With rev-vdW-DF2, we obtain for anorpiment (As2S3) (P-1) (at 1 GPa) an average volume per atom of 23 Å³/atom. Experimentally, As2S3 (P-1) at ambient pressure has a volume of 24.42 Å³/atom (diffraction).
With OFR2, we obtain for Al4 W1 (I4/m, No. 87) an average volume per atom of 15 Å³/atom.
With r²SCAN, we obtain for Cr2 Rh5 Ru5 (P4mm, No. 99) (P4mm order with 62% unlike pairs) an average volume per atom of 13 Å³/atom.
With PET-MAD-S 1.6 (machine-learned potential), we obtain for rhombohedral BiAlO3 (R3c) an average volume per atom of 11 Å³/atom.
Calculations on potassium hexafluorobromate (KBrF6) (R-3m, No. 166) with r²SCAN yield an average volume per atom of 15 Å³/atom.
With HSE06, we obtain for Fe1 Hf2 Pt1 Sb2 (I-42d, No. 122) (-1.2% biaxial strain in the (001) plane) an average volume per atom of 19 Å³/atom.
With r²SCAN, we obtain for Ba4 O12 Ti1 Zr3 (P4/mmm, No. 123) (at 2 GPa) an average volume per atom of 14 Å³/atom.
With PET-MAD-S 1.6 (machine-learned potential), we obtain for Au1 In1 Ni2 Sn4 (P-3m1, No. 164) (-0.5% biaxial strain in the (11-20) plane) an average volume per atom of 21 Å³/atom.
With GAM, we obtain for Ge6 Hf1 Ni6 (P6/mmm, No. 191) an average volume per atom of 13 Å³/atom.
Calculations on O8 Pt1 S2 (C2/m, No. 12) with rev-vdW-DF2 yield an average volume per atom of 13 Å³/atom.
Calculations on C2 N2 Nb1 Ti3 (R3m, No. 160) (-4.5% uniaxial strain along [11-20]) with r²SCAN yield an average volume per atom of 10 Å³/atom.
With SevenNet-0 (machine-learned potential), we obtain for YbRuSe3 (Pnma) (remark: doubtful: it relaxed to a cell whose proportions differ from the given one's by over 8%) an average volume per atom of 20 Å³/atom.